Computed values

| formula | symmetry | case | measured | theory | result |
|---|---|---|---|---|---|
| LiO2Tl | No. 115 | - | - | r2SCAN | calculated E_gap 0.7 eV |
| CoGeS3 | No. 132 | - | - | r2SCAN | calculated minimum vertical gap between the valence and conduction bands 0.97 eV |
| zinc hexafluorostannate (ZnSnF6) | No. 148 | compare: mixture | - | BEEF-vdW | BEEF-vdW formation energy -2.528 eV atom⁻¹; BEEF-vdW ensemble standard deviation of the formation energy 0.218 eV atom⁻¹; uncertainty in the energy above the competing-phase mixture 7 meV/atom; share of ensemble functionals that energetically favor it over the mixture of competing phases 100 % |
| KNaAl2S4 | I-4 | - | - | r2SCAN+rVV10 | net spin moment 0.0 μB/atom |
| Ag4Lu4O9 | No. 6 | - | - | r2SCAN | net spin moment 0.0 μB/atom |
| calcium dioxide (CaO2) | No. 205 | - | - | DD-r2SCANH | calculated E_gap 7.8 eV |
| CoMn2MoO6 | No. 146 | - | - | r2SCAN+U | largest atom-resolved magnetic moment 4.10 μB; μ_0M_s 0.74 T; E(lowest non-FM order) − E(FM) -28.5 meV per magnetic atom |
| Ga2LaPd2 | No. 129 | - | - | r2SCAN | volumetric mass density 8.32 g cm⁻³; formation energy ΔEcp relative to the most competing phases -12 meV/atom; cohesion energy 4.43 eV atom⁻¹; density of states at the Fermi level 0.65 per eV per atom |
| Na3AuO | Pm-3m | - | - | HSE06 | calculated E_gap 1.8 eV |
| ScBeB | P63/mmc | - | - | r2SCAN | G-modulus 107.9 GPa; Young's modulus 255 GPa |
| MnFeRh2Te2 | P-4m2 | - | - | r2SCAN | largest atom-resolved magnetic moment 4.21 μB; μ_0M_s 0.91 T; magnitude of the spin polarization at the Fermi level 100 %; E(lowest non-FM order) − E(FM) 28.1 meV per magnetic atom |
| Rb2MnPtF6 | I4/mmm | - | - | r2SCAN+U | volumetric mass density 5.16 g cm⁻³; formation energy ΔEcp relative to the most competing phases 176 meV/atom |
| VMnOs4Ge2 | P4/mmm | - | - | r2SCAN | V/N 14 Å³/atom |
| V4GeBC2 | P-6m2 | - | - | r2SCAN | net spin moment 0.0 μB/atom |
| AlGe2La2 | No. 71 | - | - | r2SCAN | heat of formation -0.8 eV atom⁻¹ |
| Ba2CdS3 | No. 36 | - | - | r2SCAN+rVV10 | heat of formation -1.9 eV atom⁻¹ |
| H2SeSi | No. 82 | - | - | r2SCAN+D4 | heat of formation -0.2 eV atom⁻¹ |
| iodotrifluoromethane (CIF3) | No. 64 | - | - | r2SCAN+rVV10 | heat of formation -1.3 eV atom⁻¹ |
| PtSi2O6 | P-1 | - | - | r2SCAN+rVV10 | heat of formation -2.2 eV atom⁻¹ |
| FMnO | No. 14 | - | - | r2SCAN+U | calculated minimum vertical gap between the valence and conduction bands 1.42 eV |
| germylpotassium (KGeH3) | No. 11 | - | - | HSE06 | calculated E_gap 3.1 eV |
| titanium(III) oxybromide (TiOBr) | No. 59 | kelvin: 600 | TiOBr (Pmmn): band gap = 1.65 eV (bulk) | PBEsol+DMFT on the frontier bands at 600 K, paramagnetic | paramagnetic gap from DMFT on the frontier bands 2.3 eV; screened local moment along a single axis in paramagnetic frontier-band DMFT 1 μB; z component of the instantaneous local moment in frontier-band DMFT 1 μB |
| Bi2CaCs2Mg | No. 72 | - | - | r2SCAN+rVV10 | heat of formation -0.8 eV atom⁻¹ |
| NPRuU | No. 129 | - | - | r2SCAN | volumetric mass density 10.33 g cm⁻³; formation energy ΔEcp relative to the most competing phases -99 meV/atom; cohesion energy 6.30 eV atom⁻¹; density of states at the Fermi level 0.51 per eV per atom |
| ThMn2Fe2Si4 | P4mm | - | - | the learned potential PET-OMATPES, at its own relaxed structure and not DFT's | volume after relaxation with a machine learning potential 13.90 Å³/atom; MLIP formation energy (MLIP-relaxed structures) -0.452 eV atom⁻¹; MLIP energy above competing phases (MLIP-relaxed structures) 44 meV/atom |
| H14K2Zr3 | No. 166 | - | - | PBE | V/N 12 Å³/atom |
| MnFeAlB2 | Cmcm | - | - | r2SCAN | V/N 9 Å³/atom |
| RbS5SbY2 | No. 69 | - | - | r2SCAN+rVV10 | net spin moment 0.0 μB/atom |
| plumbous oxide (PbO) | No. 39 | - | PbO (P4/nmm): volume = 19.88 Å³/atom (300 K, diffraction) | optB86b-vdW | V/N 19 Å³/atom |
| PdBi2 | I4/mmm | compare: structure | volume = 24.46 Å³/atom (diffraction) | RPBE | RPBE equilibrium volume 26.31 Å³/atom; formation energy computed using the RPBE functional -0.196 eV atom⁻¹ |
| GaInS2 | No. 186 | - | - | r2SCAN | optical dielectric constant calculated with r2SCAN 6.08 |
| Al2CdZr4 | No. 65 | - | - | r2SCAN | net spin moment 0.0 μB/atom |